First-principles data

HSE06 run on trigonal Mg6IrCu2 [P-3m1] finished: calculated band gap = 0.00 eV
LDA run on α-B [R-3m], at 10 GPa finished: calculated band gap = 1.15 eV; vs experiment: B (phase not stated) at ambient pressure: band gap = 1.55 eV (298 K)
PBEsol run on cubic NaLi3HfS4 [P-43m] finished: volume = 23.9 Å³/atom
MS0 run on tetragonal YAu4CuGa2 [P4/mmm] (remark: doubtful: it includes the strain energy of another functional's geometry) finished: energy of formation = -0.41 eV/atom
LDA run on rhombohedral Cu3AsSeS3 [R3m] finished: volume = 18.3 Å³/atom
HSE06+D3(BJ) run on trigonal Zr2Pt2Se7Te [P3m1] finished: volume = 22.1 Å³/atom
PBEsol run on stannite-type Cu2HgGeS4 (remark: doubtful) finished: lattice thermal conductivity along the c axis at 300 K = 1.796 W/(m K)
PBEsol run on orthorhombic CaHg [Cmcm] finished: volume = 27.3 Å³/atom
PBEsol run on NaSbSe2 [R-3m], +1.5% biaxial strain in the (11-20) plane finished: lowest optical phonon at the zone centre (negative if imaginary) = 67.58 cm⁻¹
SCAN+rVV10 run on rhombohedral Rb2BaSrI6 [R3] finished: hole mass (harmonic mean over directions) = 0.992 m_e
PBEsol run on triclinic AgMgVSO3 [P1] (remark: without LO-TO splitting) finished: top optical phonon = 833 cm-1
MACE-MPA-0 (machine-learned potential) run on monoclinic LaInSeS [Pm] finished: bulk modulus = 43 GPa
r2SCAN+D4 run on rhombohedral BaPO3 [R3m] (remark: doubtful) finished: hole mass (harmonic mean over directions) = 6.575 m_e
r2SCAN run on hexagonal AgNiP [P-6m2] (remark: without LO-TO splitting) finished: top optical phonon = 398 cm-1
optB86b-vdW run on Zn4Pd2GaAl [P-6m2] finished: volume = 15.6 Å³/atom
HSE06 run on In3GaP4 [P-4m2] finished: calculated band gap = 1.53 eV; vs experiment: In0.75Ga0.25P (P63mc): band gap = 1.6 eV (nanostructure, 10 K, photoluminescence assigned to band-to-band emission)
HSE06 run on cubic Ni4Sn5Ge3 [P-43m], +2.4% uniaxial strain parallel to [001] finished: energy relative to the unstrained cell = 4.201 meV/atom, uniaxial stress, positive in tension = 3.054 GPa
PET-OMat-S (machine-learned potential) run on CaLa2CuAl3Ge2 [Amm2] finished: bulk modulus = 64 GPa
PBEsol+DMFT run on cubic ZnRh2In [Fm-3m], lattice fixed to that of FeRh2In finished: largest lasting moment of a d shell in the paramagnet = 0.054 μB, largest instantaneous moment of a d shell = 1.114 μB, mass enhancement of the quasiparticles = 1.145
r2SCAN+rVV10 run on trigonal MoSeTe [P-3m1], lattice fixed to that of ZrSeTe finished: density of states within about 0.2 eV of the Fermi level = 0.563 states/eV per atom, spin polarisation near the Fermi level = 93.34 %, largest spin moment on one atom = 1.983 μB
sX-LDA run on monoclinic SeOF2 [P2_1/m], at 1 GPa finished: calculated smallest direct gap = 5.405 eV
r2SCAN+rVV10 run on rhombohedral BaSn2I6 [R-3m] (remark: without LO-TO splitting) finished: top optical phonon = 143 cm-1
LDA run on rhombohedral Mg2InSbO6 [R3] finished: calculated band gap = 2.48 eV
PBEsol+SOC run on CsCuAlF6 [C2] finished: net moment = 0.11 μB/atom